Computed values

Calculations on SrScAu2Ga2 [P-3m1] with PET-OMAD-S (machine-learned potential) yield a mean atomic volume of 21.1 Å^3/atom. Calculations on Cu2HgSiSTeSe2 [Cm] with HSE yield a mean atomic volume of 23.1 Å^3/atom. With PET-OMat-S (machine-learned potential), we obtain for Nb4Rh4Sn3Sb [P-43m] (biaxially strained by -0.5% in the (111) plane) a mean atomic volume of 19.8 Å^3/atom. With r²SCAN, we obtain for Rb2AgInBr4 [P2/m] a mean atomic volume of 35.4 Å^3/atom. Calculations on GeC [P4_2/mnm] with GGA-PBEsol yield a mean atomic volume of 12.6 Å^3/atom. With PBEsol+U, we obtain for HfZrIr2As2 [P-4m2] a mean atomic volume of 18.7 Å^3/atom. Calculations on ZnAsSe2S [P-1] with r2SCAN+D3(BJ) yield a mean atomic volume of 22.6 Å^3/atom. With r²SCAN, we obtain for MgO a mean atomic volume of 9.3 Å^3/atom. Measurements on it find a volume of 9.34 Å³/atom (300 K, diffraction). With HSE, we obtain for Cu3Si [Pm-3m] a mean atomic volume of 12.0 Å^3/atom. With PET-OMat-S (machine-learned potential), we obtain for Ti5Pt3 [P-4m2] a mean atomic volume of 15.8 Å^3/atom. Calculations on YMn2Pb2 [I4/mmm] with HSE (remark: not the ground state) yield a mean atomic volume of 24.9 Å^3/atom. With r²SCAN, we obtain for Pb3Sn3Se2Te4 [C2/m] a mean atomic volume of 32.0 Å^3/atom. Calculations on BiSeBr [P6_3mc] with LDA yield a mean atomic volume of 29.6 Å^3/atom. Calculations on Ag3AsO4 [P-43n] with r²SCAN yield a mean atomic volume of 14.5 Å^3/atom. When it is measured, the volume is 14.31 Å³/atom (diffraction). With r²SCAN, we obtain for Mg3Ga3Si2TaO14 [P321] a mean atomic volume of 11.0 Å^3/atom. With rVV10, we obtain for PtSe2 [R-3m] (under 1 GPa) a mean atomic volume of 22.9 Å^3/atom. Experimentally, PtSe2 (P-3m1) at ambient pressure has a volume of 20.18 Å³/atom (diffraction). With GGA-PBEsol, we obtain for Bi2Pd [I4/mmm] a mean atomic volume of 24.1 Å^3/atom. As measured, it has a volume of 24.46 Å³/atom (diffraction). Calculations on Nb2Pt [I4/mcm] with PET-OMat-S (machine-learned potential) yield a mean atomic volume of 17.8 Å^3/atom. With PET-OMAD-S (machine-learned potential), we obtain for TiAl [P6_3/mmc] a mean atomic volume of 16.0 Å^3/atom. With r²SCAN, we obtain for wolframite-type ScTaO4 [P2/c] (-2% axial strain in the [010] direction) a mean atomic volume of 11.5 Å^3/atom. With HSE, we obtain for TaNb2Au6Al3 [Cmmm] a mean atomic volume of 16.6 Å^3/atom. With r2SCAN+SOC, we obtain for ZrPtGa [P63/mmc] (+0.75% uniaxial strain along [11-20]) a mean atomic volume of 17.2 Å^3/atom. Calculations on SrMn2As2 [I4/mmm] (under 0.5 GPa) with GGA-PBEsol yield a mean atomic volume of 19.3 Å^3/atom. With PBEsol+D3, we obtain for Rb4K2Au4BrCl [Imm2] a mean atomic volume of 28.4 Å^3/atom. Calculations on NaHg2AlS4 [I-42m] with r²SCAN yield a mean atomic volume of 24.3 Å^3/atom. With HSE, we obtain for Au5Sn [R32] (+0.75% uniaxial strain along [0001]) a mean atomic volume of 18.4 Å^3/atom. In experiments on unstrained Au5Sn (R32), the volume is 17.88 Å³/atom (diffraction). With r2SCAN+SOC, we obtain for LuSc3S4F4 [I4mm] (biaxially strained by +0.75% in the (110) plane) a mean atomic volume of 14.3 Å^3/atom. With r²SCAN, we obtain for W5Mo [P4/mmm] a mean atomic volume of 15.9 Å^3/atom. Calculations on MgLa2Zn [Fm-3m] with HISS yield a mean atomic volume of 29.2 Å^3/atom. Calculations on LiS2 [P2_1/c] with PET-MAD-S 1.6 (machine-learned potential) yield a mean atomic volume of 20.0 Å^3/atom. Calculations on Mn4AlC [I422] with r²SCAN yield a mean atomic volume of 9.9 Å^3/atom. With r²SCAN, we obtain for KNaAsH [P3m1] a mean atomic volume of 24.7 Å^3/atom.